DFT results

At the r2SCAN meta-GGA level, Hf2RhAu6 (C2/m, #12) shows a number of electrons in occupied 5d states per Hf atom of 3.0, a normalized first moment of the occupied Hf 5d projected density of states about E_F of -3.56 eV, a number of electrons in occupied 4d states per Rh atom of 8.5, a normalized first moment of the occupied Rh 4d projected density of states about E_F of -2.85 eV, a number of electrons in occupied 5d states per Au atom of 9.6 and a normalized first moment of the occupied Au 5d projected density of states about E_F of -5.11 eV. At the r2SCAN meta-GGA level, SrCa5Mg2 (Immm, #71) (remark: metallic, and in good metals electrons carry most of the heat) shows a K/μ of 2.05, a longitudinal wave velocity of 4.19 km s⁻¹, a transverse speed of sound of 2.28 km s⁻¹, an average acoustic velocity of 2.54 km s⁻¹, a Debye temperature T_D of 222 K and a κ_ph,min of 0.42 W/(m·K). According to r²SCAN+rVV10, Ba2Pd4AuBi3 (P-4m2, #115) has a number of electrons in occupied 6s states per Bi atom of 1.8, a normalized first moment of the occupied Bi 6s projected density of states about E_F of -11.20 eV, a number of electrons in occupied 6p states per Bi atom of 3.7 and a normalized first moment of the occupied Bi 6p projected density of states about E_F of -2.86 eV. At the r2SCAN meta-GGA level, Ba5Pt2Ag (I4/mcm, #140) shows a plasma frequency of 1.78 eV, a Fermi velocity v_F (rms) of 2.73 ×10⁵ m/s, a ρ·λ of 45.6 ×10⁻¹⁶ Ω m², a min. plasma freq. of 1.59 eV, a maximum plasma frequency of 2.11 eV and a resistivity × MFP along the best axis of 33.4 ×10⁻¹⁶ Ω m². At the r2SCAN meta-GGA level, Ca3ZnGa2 (P4/mmm, #123) shows an average QTAIM atomic volume of Ca of 15.0 Å³, an average QTAIM atomic volume of Zn of 32.7 Å³ and an average QTAIM atomic volume of Ga of 34.1 Å³. At the r2SCAN meta-GGA level, SrCaCu (C2/m) shows a C11 of 26.7 GPa, a C12 of 17.9 GPa, a C13 of 13.0 GPa, a C22 of 36.4 GPa, a C23 of 16.0 GPa and a C33 of 41.5 GPa. According to r2SCAN meta-GGA, Sc2MgRh4In (R-3m, #166) has an absolute value of the nuclear quadrupole coupling constant of magnesium of 0.211 MHz, a highest ν_NQR(Mg) of 0.063 MHz, a principal EFG component V_zz at the In site of 0.61 ×10²¹ V/m², a η of the EFG at In of 0.00, an absolute value of the nuclear quadrupole coupling constant of indium of 11.3 MHz and a highest ν_NQR(In) of 1.89 MHz. According to r²SCAN+U, RbTl2MoF6 (P21/c) has an average QTAIM atomic volume of Rb of 25.7 Å³, an average QTAIM atomic volume of Tl of 31.1 Å³, an average QTAIM atomic volume of Mo of 12.8 Å³ and an average QTAIM atomic volume of F of 15.9 Å³. According to r2SCAN meta-GGA, GdSnGe (Cmcm, #63) has a plasma frequency of 4.85 eV, a Fermi velocity v_F (rms) of 7.21 ×10⁵ m/s, a ρ·λ of 16.6 ×10⁻¹⁶ Ω m², a min. plasma freq. of 2.54 eV, a maximum plasma frequency of 6.23 eV and a resistivity × MFP along the best axis of 10.4 ×10⁻¹⁶ Ω m². According to r2SCAN meta-GGA, Mg6In2N (Fm-3m, #225) has a C11 of 68.9 GPa, a C12 of 48.5 GPa and a C44 of 40.4 GPa. According to r²SCAN+rVV10, C6H10Cl6N4Sn (P21/c, #14) has an average volume per atom of 13 Å³/atom. Experimentally, it has a volume of 13.70 Å³/atom (223 K, diffraction). According to r²SCAN+rVV10, Sb2OTe2 (C2/m, #12) has a C11 of 51.6 GPa, a C12 of 6.2 GPa, a C13 of 4.9 GPa, a C22 of 98.2 GPa, a C23 of 22.5 GPa and a C33 of 52.8 GPa. According to r²SCAN+rVV10, the 119Sn Mössbauer parameters of Hg2SnS (P21/m, #11) has a Sn isomer shift δ (vs. CaSnO3 or SnO2) of 3.36 mm/s, a Mössbauer quadrupole splitting of tin of 1.27 mm/s, a principal EFG component V_zz at the Sn site of -15.3 ×10²¹ V/m² and a η of the EFG at Sn of 0.01. At the r2SCAN meta-GGA level, BaErAgS3 (C2/m, #12) shows a K/μ of 2.03, a longitudinal wave velocity of 4.24 km s⁻¹, a transverse speed of sound of 2.31 km s⁻¹, an average acoustic velocity of 2.58 km s⁻¹, a Debye temperature T_D of 265 K and a κ_ph,min of 0.59 W/(m·K). At the r2SCAN meta-GGA level, Rb4P2S6·6H2O (P21/c) shows a ΔE(VB1–VB2) of 0.00 eV. According to r²SCAN+rVV10, Fr2PCl7 (Fm-3m, #225) has a ΔE(VB1–VB2) of 0.00 eV.